crystal & space group & case & functional & remark & result & lab value \\
\hline
CdZnSe2 & P3m1 & on the lattice of CdZnS2 & PBE0 & - & calculated VBM–CBM gap 2.8 eV & unstrained CdZnSe2 (alloy, F-43m): band gap = 2.1 eV (experimental value quoted from Adachi's 2009 compilation) \\
MnFePt & Fmm2 & - & DFT (PBE) & - & density of states N(E) averaged over approximately E$_F$ ± 0.4 eV 1.159 states/eV per atom; largest local magnetic moment (spin contribution) 2.587 μ_B & - \\
NbAlN2 & P-6 & - & DFT (PBE) & - & density of states N(E) averaged over approximately E$_F$ ± 0.4 eV 0.220 states/eV per atom & - \\
YCo$_2$Ge$_2$ & I4/mmm, no. 139 & - & DFT (PBEsol) & - & calculated VBM–CBM gap 0.0 eV & - \\
HfIn$_3$N$_4$ & Pm$\bar{3}$m, no. 221 & - & DFT (PBEsol) & - & mean atomic volume 13 Å^3/atom & - \\
WVSe$_4$ & P$\bar{6}$m2, no. 187 & - & LAK & doubtful: it includes the strain energy of another functional's geometry & formation energy from the elements -0.6 eV per atom & - \\
La$_2$Pt$_3$Pd$_3$ & P$\bar{4}$m2, no. 115 & (100) biaxial strain, ε = -1% & PET-OMAD-S (machine-learned potential) & - & total energy per atom referenced to zero strain 3.644 meV/atom; average in-plane stress (tensile positive) -2.254 GPa & - \\
Cs$_2$Cu$_2$Cl$_3$I$_3$ & Cm, no. 8 & - & DFT (PBE) & doubtful & density of states N(E) averaged over approximately E$_F$ ± 0.2 eV 0.546 states/eV per atom; largest local magnetic moment (spin contribution) 0.362 μ_B & - \\
Cd3S2Se & P3m1 & -1% biaxial strain in the (0001) plane & PBE0@PBE & - & calculated VBM–CBM gap 2.2 eV & - \\
ZrSe$_2$ & - & nanosheet, +1.2% uniaxial strain along the shortest lattice vector & MACE-MPA-0 (machine-learned potential) & without LO-TO splitting & highest-frequency Γ mode without LO–TO splitting 233 cm-1 & - \\
Mn$_2$GeMoO$_7$ & Cm, no. 8 & - & PET-OMat-S (machine-learned potential) & - & lowest optical phonon frequency at Γ (imaginary shown as negative) 90.87 cm-1 & - \\
Sc2GaAlO6 & P-6m2 & -1.2% biaxial strain in the (0001) plane & GW (G0W0 from PBE) & - & calculated VBM–CBM gap 5.2 eV & - \\
Zn$_2$VAsO$_7$ & Cm, no. 8 & - & DFT (PBEsol) & - & unit cell dimension a 6.462 angstrom; unit-cell edge length b 8.536 angstrom; c lattice constant 4.911 angstrom; density 4.646 g/cm^3; average nearest-neighbor distance ⟨d$_{NN}$⟩ 1.766 angstrom & - \\
NbSe2 & - & sheet, +2.4% biaxial strain in its plane & GFN1-xTB (tight binding) & - & lowest optical phonon frequency at Γ (imaginary shown as negative) 105.7 cm-1 & - \\
LiNbO2 & P63/mmc & +1% biaxial strain in the (0001) plane, other dimensions held & MACE-MPA-0 (machine-learned potential) & without LO-TO splitting & highest-frequency Γ mode without LO–TO splitting 523 cm-1 & - \\
3C-SiC & F$\bar{4}$3m, no. 216 & - & DFT (r2SCAN) & - & energy difference ΔE with respect to the R3m phase -0.72 meV/atom & - \\
Li2TaNbO6 & C2 & - & DFT (PBE) & - & mean atomic volume 13 Å^3/atom & - \\
Zr$_2$SiN$_4$ & Pm, no. 6 & - & DFT (LDA) & - & calculated VBM–CBM gap 1.9 eV & - \\
cubic perovskite BaSnO$_3$ & - & ε_[001] = -0.5%, uniaxial & rigid-ion Morse (force field) & - & mean atomic volume 14 Å^3/atom & unstrained BaSnO3 (Pm-3m): volume = 13.87 Å³/atom (diffraction) \\
WZrO$_4$ & P4/mmm, no. 123 & - & DFT (LDA) & - & formation energy from the elements -3.0 eV per atom & - \\
SnI$_2$ & - & nanosheet & DFT (PBE) & without LO-TO splitting & highest-frequency Γ mode without LO–TO splitting 149 cm-1 & - \\
Si$_2$COS & Cc, no. 9 & - & DFT (PBEsol) & - & average electron effective mass 0.60 m₀ & - \\
hexagonal ZnSe & - & - & PBE+D3(BJ) & - & polycrystalline shear modulus in the Voigt-Reuss-Hill approximation 26.77 GPa; VRH Young's modulus 70.32 GPa; c$_{11}$ 101.0 GPa; c$_{12}$ 49.53 GPa; c$_{13}$ 35.53 GPa & ZnSe (F-43m): shear modulus = 29.1 GPa, Young's modulus = 70 GPa (CVD material) \\
BaTiNi$_2$Sb$_2$ & R3m, no. 160 & ε_[0001] = -1%, uniaxial & MACE-MPA-0 (machine-learned potential) & - & total energy per atom referenced to zero strain 0.619 meV/atom; applied uniaxial stress (σ > 0 for tension) -0.853 GPa & - \\